Calculated properties

When a (110) film of VPtSi (about 8 Å thick (on the ordered crystal's own axes), with Nb for the outermost Si) is calculated with vdW-DF-C09, the density of electronic states g(E) within roughly 0.2 eV on either side of the Fermi level is 1.104 states/eV per atom, the spin polarisation in the vicinity of the Fermi level is -7.28 % and the maximum atom-resolved spin moment is 1.690 μB.
When the (11-20) facet of Al2O3 (aluminum oxide) (R3m) (film 7.5 angstroms in thickness) is calculated with LDA, the ionisation energy is 6.9 eV.
When the (110) facet of LiSi2N3 (Cmc21) (film 4.6 angstroms in thickness) is calculated with PBE0@PBE, the electron affinity (EA) is 1.2 eV.
We ran GGA-PBE on Cs2HfCl6 (cesium hafnium chloride) (Fm-3m) and found that its unit-cell parameter a is 10.72 Å. When it is measured, a = 10.299 Å (12 K, powder X-ray diffraction).
When Hf substituting for Ti (site 3 of 3) in Ti6C5N (P-3m1) (16.7% Hf) is calculated with GGA-PBEsol, the density of electronic states g(E) within roughly 0.4 eV on either side of the Fermi level is 0.212 states/eV per atom.
We ran GGA-PBEsol on PtPdSi2 (Pmc21) (+2.4% biaxial strain in the (010) plane, indexed on the ordered cell) and found that its density of electronic states g(E) within roughly 0.4 eV on either side of the Fermi level is 0.240 states/eV per atom.
We ran GGA-PBE on a Ti_{Hf} center in HfNbC2 (P4/mmm) (1 out of 8) and found that its density of electronic states g(E) within roughly 0.4 eV on either side of the Fermi level is 0.274 states/eV per atom.
When a neutral V_{W} center in WTaN2 (P-6m2) (36-atom host supercell, chemical potentials taken from the elemental phases) is calculated with GGA-PBEsol, the E_form is -1.9 eV.
When the (001) facet of Li4RhH4 (I4/m) (film 4.1 angstroms in thickness) is calculated with GGA-PBEsol, the theoretical band gap Eg is 0.0 eV.
When a Ge_{Al} center (site 2 of 4) in Al4Te2SeS (P3m1) (1 out of 16) is calculated with PBE+D3(BJ) (remark: doubtful), the net spin magnetization integrated over the cell is 0.333 μB and the maximum atom-resolved spin moment is 0.055 μB.
When a (001)-oriented film of Te (tellurium) (approximately 10 Å thick, with Se on the outermost Te sites) is calculated with GGA-PBE, the E_vac − EF is 5.5 eV.
When the (110) surface of Li3Cd (Fm-3m) (13.9 Å film) is calculated with LDA, the density of electronic states g(E) within roughly 0.2 eV on either side of the Fermi level is 0.468 states/eV per atom.